{"compound": "layered LiNbO2", "method": "HSE12s", "computed widest gap near the Fermi level [eV]": 2.382, "computed gap between filled and empty levels [eV]": 2.382}
{"compound": "Mg2TiIn3S8", "space_group": "R-3m", "system": "neutral vacancy on the Mg sublattice (V_Mg), supercell of 28 atoms", "method": "HSE06", "computed widest gap near the Fermi level [eV]": 1.913, "computed gap between filled and empty levels [eV]": 1.913, "net spin moment of the cell [μB]": 0.000, "largest spin moment on one atom [μB]": 0.000}
{"compound": "high-pressure delta-V2O5", "system": "Pt-for-vanadium substitution (Pt_V), 1 out of 8", "method": "HSE06", "computed widest gap near the Fermi level [eV]": 1.747, "computed gap between filled and empty levels [eV]": 1.747, "net spin moment of the cell [μB]": 1, "largest spin moment on one atom [μB]": 0.679, "expt.": "undoped V2O5 (orthorhombic alpha-V2O5, Pmmn): optical gap 2.47 eV (powder, UV-Vis absorption)"}
{"compound": "CrI3", "system": "Mn-for-Cr substitution (Mn_Cr) in a sheet, 1 out of 8", "method": "HISS", "computed widest gap near the Fermi level [eV]": 1.771, "computed gap between filled and empty levels [eV]": 0.388, "net spin moment of the cell [μB]": 25, "largest spin moment on one atom [μB]": 4.484}
{"compound": "Ca2MnWN4", "space_group": "Pmn21", "method": "HSE06", "computed widest gap near the Fermi level [eV]": 2.722, "computed gap between filled and empty levels [eV]": 2.722, "largest spin moment on one atom [μB]": 4.176}
{"compound": "LiHAlPO5", "space_group": "P-1", "system": "neutral Al vacancy (site 1 of 2), 36-atom cell", "method": "HSE06", "computed widest gap near the Fermi level [eV]": 6.052, "computed gap between filled and empty levels [eV]": 0.596, "net spin moment of the cell [μB]": 3}
{"compound": "MoN2", "space_group": "P-6m2", "method": "DSH", "computed widest gap near the Fermi level [eV]": 1.187, "computed gap between filled and empty levels [eV]": 1.187}
{"compound": "ScGa3Al3N7", "space_group": "R3m", "method": "SOGGA", "computed widest gap near the Fermi level [eV]": 1.306, "computed gap between filled and empty levels [eV]": 1.306}
{"compound": "K2FeGeTe4", "space_group": "I-42m", "method": "HISS", "remark": "doubtful: the cell isn't fully relaxed", "computed widest gap near the Fermi level [eV]": 1.449, "computed gap between filled and empty levels [eV]": 1.449, "largest spin moment on one atom [μB]": 3.718}
{"compound": "SnGeSi2O8", "space_group": "P2/m", "system": "neutral vacancy on the Ge sublattice (V_Ge), supercell of 48 atoms", "method": "LDA", "remark": "doubtful: the moment doesn't fit the electron count, so bands are partly filled on this k-mesh", "computed widest gap near the Fermi level [eV]": 2.328, "computed gap between filled and empty levels [eV]": 0.000}
{"compound": "LuO2", "space_group": "C2/m", "system": "Se-for-O substitution (Se_O) (next to 1 O), 1 out of 16", "method": "HSE06", "computed widest gap near the Fermi level [eV]": 4.458, "computed gap between filled and empty levels [eV]": 4.458}
{"compound": "CuAlSTe", "space_group": "I212121", "method": "HSE06", "computed widest gap near the Fermi level [eV]": 1.852, "computed gap between filled and empty levels [eV]": 1.852}
{"compound": "Rb4Zn2PbSn", "space_group": "Amm2", "system": "neutral Sn on the Pb site (Sn_Pb), supercell of 32 atoms", "method": "HSE06", "computed widest gap near the Fermi level [eV]": 0.733, "computed gap between filled and empty levels [eV]": 0.733}
{"compound": "ZnSnPSb", "space_group": "Cc", "system": "Si-for-P substitution (Si_P), with 10% silicon", "method": "r2SCAN+rVV10", "computed widest gap near the Fermi level [eV]": 0.574, "computed gap between filled and empty levels [eV]": 0.000}
{"compound": "LiB6C", "space_group": "Amm2", "method": "DD-r2SCANH", "computed widest gap near the Fermi level [eV]": 2.236, "computed gap between filled and empty levels [eV]": 2.236}
{"compound": "3R-AgGaO2", "system": "Hf-for-Ga substitution (Hf_Ga), with 14.3% hafnium", "method": "HSE06", "computed widest gap near the Fermi level [eV]": 1.821, "computed gap between filled and empty levels [eV]": 0.000, "expt.": "undoped AgGaO2 (R-3m): optical gap 2.4 eV (powder, optical onset)"}